| formula | space group | experiment | theory | remark | result |
|---|---|---|---|---|---|
| Lu5Si3 | P63/mcm | a = 8.2, c = 6.142 Å (diffraction) | vdW-DF-cx | - | cell length a 8.149 Å; unit-cell edge length c 6.062 Å |
| scheelite-type PbWO4 | I41/a | a = 5.456, c = 12.02 Å (tetragonal) | LAK | - | cell length a 5.540 Å; unit-cell edge length c 12.212 Å |
| Sb2O5 | C2/c | a = 12.65, b = 4.78, c = 5.42 Å (powder, X-ray diffraction, on the paper's own axes) | PBE+D3 | - | cell length a 12.788 Å; cell parameter along the b axis 4.849 Å; unit-cell edge length c 5.481 Å; β angle 103.72 deg |
| intermetallic HfAu2 | I4/mmm, No. 139 | a = 3.527, c = 8.663 Å (MoSi2 type) | HSE06 | - | cell length a 3.551 Å; unit-cell edge length c 8.745 Å |
| zinc blende BeS | F-43m, No. 216 | a = 4.853 Å (zincblende) | revPBE | - | cell length a 4.909 Å |
| Zn3In2S6 (zinc indium sulfide) | P3m1, No. 156 | a = 3.87, c = 18.9 Å (X-ray diffraction) | PBE0 | - | cell length a 3.893 Å; unit-cell edge length c 18.203 Å |
| Ba3Bi2TeO9 | P-3c1, No. 165 | a = 6.183, c = 14.864 Å (diffraction) | revTPSS | - | cell length a 6.216 Å; unit-cell edge length c 14.809 Å |
| chalcopyrite LiInTe2 | I-42d | a = 6.398, c = 12.46 Å (chalcopyrite) | PBE | - | cell length a 6.552 Å; unit-cell edge length c 12.821 Å |
| EuRu4Sb12 | Im-3 | a = 9.282 Å (filled skutterudite) | PBE+D3 | - | cell length a 9.283 Å |
| pyrite-type NiS2 | Pa-3 | a = 5.67 Å (pyrite type) | PBE+U | - | cell length a 5.830 Å |
| cubic NbN | - | a = 4.37 Å (NaCl type) | HSEsol | - | cell length a 4.356 Å |
| In2Te3 (indium telluride) | Imm2, No. 44 | - | HSE06 | - | cell length a 4.410 Å; cell parameter along the b axis 13.304 Å; unit-cell edge length c 6.347 Å |
| intermetallic RhSn2 | I4/mcm, No. 140 | a = 6.398, c = 5.643 Å (CuAl2 type, quenched from above 500 C) | PBE | - | cell length a 6.495 Å; unit-cell edge length c 5.761 Å |
| Rb5Li6B11O22 | C2, No. 5 | - | PBE0 | - | cell length a 11.717 Å; cell parameter along the b axis 7.105 Å; unit-cell edge length c 13.890 Å; β angle 107.75 deg |
| cubic SiB6 | - | a = 4.13 Å (diffraction) | revPBE+D3 | D3 may have made this false | cell length a 4.089 Å |
| chalcopyrite LiGaTe2 | I-42d, No. 122 | a = 6.338, c = 11.701 Å (chalcopyrite, 300 K, powder XRD) | optB86b-vdW | - | cell length a 6.352 Å; unit-cell edge length c 11.876 Å |
| Tl2Hg3Te4 (thallium mercury telluride) | C2/c, No. 15 | - | MS2 | - | cell length a 12.632 Å; cell parameter along the b axis 7.417 Å; unit-cell edge length c 13.661 Å; β angle 118.07 deg |
| Na2ZnSn2S6 (sodium zinc tin sulfide) | Fdd2, No. 43 | a = 12.951, b = 23.58, c = 7.285 Å (293 K, diffraction, on the paper's own axes) | r2SCANh | - | cell length a 13.031 Å; cell parameter along the b axis 23.697 Å; unit-cell edge length c 7.327 Å |
| NaH3Se2O6 | P2_1/c, No. 14 | - | HSE06 | - | cell length a 5.841 Å; cell parameter along the b axis 5.101 Å; unit-cell edge length c 11.582 Å; β angle 117.64 deg |
| Heusler Co2TiSn | Fm-3m | a = 6.076 Å | r2SCAN0 | - | cell length a 6.106 Å |
| Sc5Ge3 (scandium germanide) | P6_3/mcm, No. 193 | a = 7.94, c = 5.88 Å (hexagonal) | optB88-vdW | - | cell length a 7.928 Å; unit-cell edge length c 5.883 Å |
| double perovskite Sr2YNbO6 | - | - | revPBE | - | cell length a 5.875 Å; cell parameter along the b axis 5.964 Å; unit-cell edge length c 10.193 Å; β angle 124.97 deg |
| BaFeF4 (barium iron fluoride) | Cmc2_1, No. 36 | a = 4.24, b = 14.873, c = 5.834 Å (diffraction, on the paper's own axes) | r2SCAN+D4 | - | cell length a 4.299 Å; cell parameter along the b axis 14.785 Å; unit-cell edge length c 5.663 Å |
| skutterudite CoAs3 | - | a = 8.204 Å (skutterudite, 298 K, powder X-ray diffraction) | revPBE+D3 | - | cell length a 8.122 Å |
| aragonite-type BaCO3 | - | a = 6.436, b = 5.31, c = 8.912 Å (298 K, diffraction, on the paper's own axes) | r2SCAN | - | cell length a 6.450 Å; cell parameter along the b axis 5.346 Å; unit-cell edge length c 8.981 Å |
| zinc blende BeSe | F-43m, No. 216 | a = 5.139 Å (sphalerite, 298 K) | PBE0 | - | cell length a 5.151 Å |
| phenakite-type Li2MoO4 | - | a = 14.338, c = 9.588 Å | r2SCAN0 | - | cell length a 14.230 Å; unit-cell edge length c 9.482 Å |
| triclinic CuWO4 | P-1, No. 2 | a = 4.709, b = 5.845, c = 4.884 Å (triclinic cuproscheelite, powder x-ray diffraction, on the paper's own axes) | HSEsol | - | cell length a 4.696 Å; cell parameter along the b axis 4.834 Å; unit-cell edge length c 5.830 Å; angle between the b and c axes 87.84 deg; β angle 81.99 deg; lattice angle γ 87.02 deg |
| La2Zr2O7 (lanthanum zirconium oxide) | Fd-3m, No. 227 | a = 10.793 Å (298 K) | revPBE | - | cell length a 10.918 Å |
| hcp Er | - | a = 3.56, c = 5.595 Å (hexagonal) | B3LYP | - | cell length a 3.607 Å; unit-cell edge length c 5.654 Å |
| grossular garnet Ca3Al2Si3O12 | - | a = 11.851 Å (grossular, synthetic end member) | vdW-DF-cx | - | cell length a 11.861 Å |
| beta-CdTeO3 | - | a = 7.458, b = 14.522, c = 11.046 Å (293 K, diffraction, on the paper's own axes) | revPBE | - | cell length a 7.925 Å; cell parameter along the b axis 14.731 Å; unit-cell edge length c 11.513 Å |